Computed values

According to HSEsol, tetragonal ScZn2NiB (P4/mmm) has a theoretical band gap of 0.00 eV.

At the r²SCAN level, orthorhombic La2Y2O4TeSe (Amm2) ((001) biaxial strain, ε = +2%) shows a lattice constant a of 5.734 Å, a lattice constant b of 5.734 Å, a lattice constant c of 12.52 Å, a density of 5.857 g/cm³, a mean distance to the nearest neighbour of 2.526 Å and a shortest distance from Y to its first shell of neighbours of 2.259 Å.

At the OFR2 level, NaYS2 (I41/amd) shows a volume of 21.5 Å³/atom. In the lab, NaYS2 (R-3m) shows a volume of 22.49 Å³/atom (302 K, diffraction).

At the HSE06+D3 level, Hf2TiS6 (P-3m1) (remark: without LO-TO splitting) shows a highest zone-center phonon of 375 cm-1.

According to GGA-PBEsol, TaRuAl (P-62m) has a volume of 15.3 Å³/atom.

At the GGA-PBEsol level, orthorhombic ordered Mo0.5W0.5N2 (Pmm2) shows a highest zone-centre vibration of the computed cell of 1096 cm⁻¹ and an energy of mixing from MoN2 and WN2 in the P-6m2 structure of -1.468 meV/atom.

According to GGA-PBEsol, cubic Mg3BeSe4 (P-43m) has a hole mass (harmonic mean over directions) of 0.516 m_e, a shear modulus (Hill average) of 20.02 GPa, a Young's modulus (Hill average) of 53.47 GPa, a highest zone-centre vibration of the computed cell of 441.2 cm⁻¹, an energy of mixing from MgSe and BeSe in the F-43m structure of 42.89 meV/atom and a Poisson's ratio (Hill average) of 0.336.

According to HSE, tetragonal Ba3Sc2Cu2O5Te2 (I4/mmm) has a lowest optical phonon at the zone centre (negative if imaginary) of 30.66 cm⁻¹.